G0W0 with spin-orbit coupling gives GaO (Imm2) a theoretical energy band gap of 3.6 eV.

HSE06 predicts that CaCdO2 (Pmma) has a theoretical energy band gap of 2.2 eV. Experiment gives Cd0.5Ca0.5O (alloy, Fm-3m) an optical gap of 2.83 eV.

r2SCANh gives gallium antimonate (Cmmm) a theoretical energy band gap of 3.0 eV.

DD-r2SCANH with spin-orbit coupling predicts that SrZn2As2 (P-3m1) has a theoretical energy band gap of 1.1 eV.